{"compound": "Ru2W3Ta2", "space_group": "R-3m, no. 166", "method": "r²SCAN+SOC", "electronic density of states near the Fermi level (within about 0.2 eV) [states/eV per atom]": 0.760}
{"compound": "Ga3NPSb", "space_group": "P3m1, no. 156", "system": "at 6 GPa", "method": "TPSS", "remark": "doubtful", "electronic density of states near the Fermi level (within about 0.2 eV) [states/eV per atom]": 0.203}
{"compound": "CuIr3Y2", "space_group": "R-3m, no. 166", "method": "HSE06", "electronic density of states near the Fermi level (within about 0.2 eV) [states/eV per atom]": 0.598}
{"compound": "Co4Rh", "space_group": "R-3m, no. 166", "method": "r2SCAN", "electronic density of states near the Fermi level (within about 0.2 eV) [states/eV per atom]": 0.886, "spin polarisation in the vicinity of the Fermi level [%]": -67.92, "maximum site-projected spin moment [μ_B]": 2.038}
{"compound": "ordered ZnSe0.5Te0.5", "space_group": "R-3m, no. 166", "method": "mTASK", "electronic density of states near the Fermi level (within about 0.2 eV) [states/eV per atom]": 0.208}
{"compound": "AlY2Si3", "space_group": "Imm2, no. 44", "method": "PBEsol+SOC", "electronic density of states near the Fermi level (within about 0.2 eV) [states/eV per atom]": 0.412}
{"compound": "ordered Sn0.3Ge0.6Si0.1", "space_group": "R3m, no. 160", "method": "LDA", "electronic density of states near the Fermi level (within about 0.2 eV) [states/eV per atom]": 0.063}
{"compound": "GaNi2Pd", "space_group": "P4/mmm, no. 123", "system": "in the unit cell of PdNi2Al", "method": "HSE03", "electronic density of states near the Fermi level (within about 0.2 eV) [states/eV per atom]": 0.260, "spin polarisation in the vicinity of the Fermi level [%]": 1.48, "maximum site-projected spin moment [μ_B]": 0.763}
{"compound": "V3W2", "space_group": "Fmmm, no. 69", "method": "LDA", "electronic density of states near the Fermi level (within about 0.2 eV) [states/eV per atom]": 1.000}
{"compound": "Sb4AlNAs4", "space_group": "I-4, no. 82", "system": "+1% [110] uniaxial strain", "method": "PBEsol", "electronic density of states near the Fermi level (within about 0.2 eV) [states/eV per atom]": 0.197, "strain energy per atom [meV/atom]": 0.216, "uniaxial stress (+ tensile, − compressive) [GPa]": 0.320}
{"compound": "CoAgTe4", "space_group": "P2/m", "system": "at 1 GPa", "method": "TM", "electronic density of states near the Fermi level (within about 0.2 eV) [states/eV per atom]": 0.569}
{"compound": "hcp Co", "space_group": "P63/mmc", "system": "+1.5% shear strain between [1-100] and [0001]", "method": "PBEsol", "electronic density of states near the Fermi level (within about 0.2 eV) [states/eV per atom]": 0.847, "avg. Fermi velocity vF [10⁵ m/s]": 3.463, "spin polarisation in the vicinity of the Fermi level [%]": -61.92, "maximum site-projected spin moment [μ_B]": 1.632, "strain energy per atom [meV/atom]": 0.850, "shear stress σs [GPa]": 1.714, "measured": "unstrained Co (P63/mmc): ordered moment = 1.71 μB (powder, for Co)"}
{"compound": "GaAgHf", "space_group": "P-6m2, no. 187", "system": "in the unit cell of HfPdGa", "method": "PBEsol", "electronic density of states near the Fermi level (within about 0.2 eV) [states/eV per atom]": 0.551, "avg. Fermi velocity vF [10⁵ m/s]": 4.633}
{"compound": "C54 TiGe2", "space_group": "Fddd, no. 70", "system": "(100) in-plane biaxial strain of +2%, no out-of-plane cell relaxation", "method": "r2SCAN", "electronic density of states near the Fermi level (within about 0.2 eV) [states/eV per atom]": 0.365, "strain energy per atom [meV/atom]": 12.42, "mean in-plane stress (negative in compression) [GPa]": 5.850}
{"compound": "In2Mg6Ca", "space_group": "P4/mmm, no. 123", "method": "PBEsol+SOC", "electronic density of states near the Fermi level (within about 0.2 eV) [states/eV per atom]": 0.447}
{"compound": "Ni3Ba2S5", "space_group": "Cmmm, no. 65", "method": "optB88-vdW", "electronic density of states near the Fermi level (within about 0.2 eV) [states/eV per atom]": 0.865, "spin polarisation in the vicinity of the Fermi level [%]": -20.84, "maximum site-projected spin moment [μ_B]": 0.387}
{"compound": "Ir4Cu3Si2", "space_group": "P-3m1, no. 164", "method": "r2SCAN", "electronic density of states near the Fermi level (within about 0.2 eV) [states/eV per atom]": 0.470}
{"compound": "In2S", "space_group": "P-3m1, no. 164", "method": "HSE12s", "electronic density of states near the Fermi level (within about 0.2 eV) [states/eV per atom]": 0.278, "avg. Fermi velocity vF [10⁵ m/s]": 8.626}
{"compound": "Ta4SbC2As", "space_group": "P-6m2, no. 187", "method": "rev-vdW-DF2", "electronic density of states near the Fermi level (within about 0.2 eV) [states/eV per atom]": 0.395}
{"compound": "Zn2NbSi", "space_group": "P4/mmm, no. 123", "method": "HSE06", "electronic density of states near the Fermi level (within about 0.2 eV) [states/eV per atom]": 0.450, "avg. Fermi velocity vF [10⁵ m/s]": 6.010}
{"compound": "AlHfC2", "space_group": "P4/mmm, no. 123", "system": "+2.4% [001] uniaxial strain", "method": "MS0", "electronic density of states near the Fermi level (within about 0.2 eV) [states/eV per atom]": 0.576, "avg. Fermi velocity vF [10⁵ m/s]": 4.551, "strain energy per atom [meV/atom]": 4.981, "uniaxial stress (+ tensile, − compressive) [GPa]": 6.174}
{"compound": "Nb2WTaC4", "space_group": "Pmm2, no. 25", "system": "in the unit cell of TaWMo2C4", "method": "HSE06", "electronic density of states near the Fermi level (within about 0.2 eV) [states/eV per atom]": 0.450}
{"compound": "Cu6SnSb", "space_group": "Fm-3m", "system": "on the lattice of Rh6SnSb", "method": "mBEEF", "electronic density of states near the Fermi level (within about 0.2 eV) [states/eV per atom]": 0.275}
{"compound": "CoIrRuNb", "space_group": "Pmmm, no. 47", "method": "mBEEF", "electronic density of states near the Fermi level (within about 0.2 eV) [states/eV per atom]": 0.704, "avg. Fermi velocity vF [10⁵ m/s]": 4.449}
{"compound": "Pt3Ta", "space_group": "Pm-3m, no. 221", "method": "HSE12", "electronic density of states near the Fermi level (within about 0.2 eV) [states/eV per atom]": 0.863, "avg. Fermi velocity vF [10⁵ m/s]": 3.516}
{"compound": "SnTiBa2S6", "space_group": "Fm-3m, no. 225", "method": "PBEsol", "electronic density of states near the Fermi level (within about 0.2 eV) [states/eV per atom]": 0.206, "Voigt–Reuss–Hill shear modulus [GPa]": 34.87, "Hill Young's modulus EH [GPa]": 89.89, "C11 [GPa]": 121.1, "C12 [GPa]": 45.85, "C44 [GPa]": 33.15}
{"compound": "PdAuTi6", "space_group": "Pm-3, no. 200", "method": "SCAN+rVV10", "electronic density of states near the Fermi level (within about 0.2 eV) [states/eV per atom]": 1.104}
{"compound": "Zn3Pd", "space_group": "P63/mmc, no. 194", "method": "r²SCAN+SOC", "electronic density of states near the Fermi level (within about 0.2 eV) [states/eV per atom]": 0.275}
{"compound": "SnCoLa3", "space_group": "Pm-3m, no. 221", "system": "under biaxial strain of +1.6% in the (111) plane", "method": "PBEsol", "electronic density of states near the Fermi level (within about 0.2 eV) [states/eV per atom]": 0.774, "strain energy per atom [meV/atom]": 4.783, "mean in-plane stress (negative in compression) [GPa]": 1.660}
{"compound": "beta-Ni4Mo", "system": "under biaxial strain of +3% in the (001) plane", "method": "HSE06", "electronic density of states near the Fermi level (within about 0.2 eV) [states/eV per atom]": 0.557, "strain energy per atom [meV/atom]": 13.53, "mean in-plane stress (negative in compression) [GPa]": 6.250}
{"compound": "GaZn2BaSi", "space_group": "I4mm, no. 107", "method": "LDA (VWN)", "electronic density of states near the Fermi level (within about 0.2 eV) [states/eV per atom]": 0.327}
{"compound": "AlNi2Pd", "space_group": "P4/mmm, no. 123", "system": "-1.5% [001] uniaxial strain", "method": "HSE06", "electronic density of states near the Fermi level (within about 0.2 eV) [states/eV per atom]": 0.235, "spin polarisation in the vicinity of the Fermi level [%]": 3.61, "maximum site-projected spin moment [μ_B]": 0.763, "strain energy per atom [meV/atom]": 1.505, "uniaxial stress (+ tensile, − compressive) [GPa]": -2.584}